DFT results

* wurtzite CdTe (P63mc), (10-10) surface, 8.1 Å film: WC E_vac − E_CBM 4.1 eV; vs lab value: CdTe (zinc blende, F-43m): electron affinity = 4.3 eV
* ZnGeN₂(0 1 0) surface (P2₁/c), 9.6 Å thick: LDA E_vac − E_CBM 4.6 eV
* CdSiP2, (11-20) film, about 8 Å thick (on the ordered crystal's own axes), with Sb for the outermost P: AM05 E_vac − E_CBM 4.2 eV
* CsNC(0 1 0) surface (Amm2), 17.2 Å thick: LDA E_vac − E_CBM 1.8 eV
* Ge₄H, 2D sheet, chlorine replacing the outermost hydrogen: LAK E_vac − E_CBM 5.4 eV
* Mo2S3Se (Pm), sheet, 2 layers: r2SCAN+D3(BJ) (remark: doubtful) E_vac − E_CBM 4.0 eV
* AuCu₃OS(11-20) surface (R3m), 9.8 Å thick: PBE E_vac − E_CBM 4.4 eV
* Pb₃SeTe₂(1 1 0) surface (I4/mmm), 9.5 Å thick: PBEsol E_vac − E_CBM 3.9 eV
* orthorhombic GeS (Pnma), 2D sheet, layer count 1: PBE0@PBE E_vac − E_CBM 2.7 eV; vs lab value: GeS (Pnma): electron affinity = 4.11 eV (photoemission ionisation energy minus band gap)
* Si₃H, 2D sheet, fluorine replacing the outermost hydrogen: LDA E_vac − E_CBM 5.9 eV
* In₃PAsSb(0 1 0) surface (Imm2), 8.7 Å thick: PBEsol E_vac − E_CBM 4.0 eV
* antifluorite Li2Te (Fm-3m), (111) surface, 11.3 Å film: PBE E_vac − E_CBM 1.7 eV
* Cd₂STe(11-20) surface (P3m1), 6.5 Å thick: PBEsol E_vac − E_CBM 3.9 eV
* α-LiAlO2 (R-3m), (11-20) surface, 8.5 Å film: r2SCAN E_vac − E_CBM 2.0 eV
* CuSbS2 (Pnma), (100) surface, 12.0 Å film: PBEsol E_vac − E_CBM 4.8 eV; vs lab value: CuSbS2 (Pnma): electron affinity = 3.43 eV (XPS)
* HfSnS₄, 2D sheet: PBE E_vac − E_CBM 6.2 eV
* InGa₂P₂As(1 0 0) surface (Imm2), 8.1 Å thick: PBE+D4 E_vac − E_CBM 3.9 eV
* LuOF(0001) surface (R-3m), 18.6 Å thick: LAK E_vac − E_CBM 1.9 eV
* β-GaTe, 2D sheet, 3L: PBE+D3(BJ) E_vac − E_CBM 4.2 eV
* SiO₂, slab model of the (001) surface, approx. thickness 8 Å, Ge instead of the outermost Si: HSE06 E_vac − E_CBM 4.7 eV
* baddeleyite-type HfO₂(0 1 0) surface, 10.4 Å thick: HSE03 E_vac − E_CBM 1.8 eV; vs lab value: HfO2 (phase not stated): electron affinity = 2.5 eV
* Hf₃SeS₅, 2D sheet: r2SCAN E_vac − E_CBM 5.1 eV
* Y2O2Se (P-3m1), (11-20) surface, 7.7 Å film: LDA E_vac − E_CBM 2.7 eV
* MgCd₂Se₃(10-10) surface (P6₃mc), 7.5 Å thick: revPBE E_vac − E_CBM 4.1 eV